LiMnAs [P4/nmm] / revTPSS (remark: not the ground state) / DOS near E$_F$ (about ±0.2 eV): 0.466 states/eV per atom / spin polarization near the Fermi level: -33.14 % / highest spin magnetic moment among all atomic sites: 2.960 μ_B; vs observed: LiMnAs (tetragonal, antiferromagnetic, P4/nmm): ordered moment 3.72 μB (for Mn, 1.6 K, neutron powder diffraction)
HfZrIr$_2$Co$_2$In$_2$ [P-4m2, tetragonal] / hybrid DFT (HSE06) / DOS near E$_F$ (about ±0.2 eV): 0.251 states/eV per atom / spin polarization near the Fermi level: 86.76 % / highest spin magnetic moment among all atomic sites: 1.632 μ_B
AlAsS2 [P2/c] / hybrid DFT (HSE06) / DOS near E$_F$ (about ±0.2 eV): 0.114 states/eV per atom
Lu3RuGa2Zn3 [P-62m] / DFT (LDA) / DOS near E$_F$ (about ±0.2 eV): 0.861 states/eV per atom
CeCoGeH [P4/nmm, tetragonal], -2.4% biaxial strain in the (110) plane / DFT (r2SCAN) (remark: doubtful: the average over energy may be far from the value at the Fermi level itself, and can even change the other way) / DOS near E$_F$ (about ±0.2 eV): 0.896 states/eV per atom
Zr$_2$WGe$_2$ [P4/mbm, tetragonal] / hybrid DFT (HSE06) / DOS near E$_F$ (about ±0.2 eV): 0.217 states/eV per atom / C11: -61.83 GPa / C12: 513.0 GPa / C13: 108.1 GPa / C33: 258.5 GPa / C44: 134.0 GPa
vanadium ditelluride (VTe$_2$) [P6$_3$mc, hexagonal], at 1 GPa / r2SCAN+rVV10 / DOS near E$_F$ (about ±0.2 eV): 0.699 states/eV per atom / spin polarization near the Fermi level: 74.90 %
CeSi [Pnma], -0.8% uniaxial strain along [010] / DFT (PBEsol) / DOS near E$_F$ (about ±0.2 eV): 3.135 states/eV per atom / spin polarization near the Fermi level: 43.96 % / highest spin magnetic moment among all atomic sites: 0.413 μ_B / strain-induced change in total energy: 0.337 meV atom⁻¹ / longitudinal stress in uniaxial tension (+) or compression (−): -0.738 GPa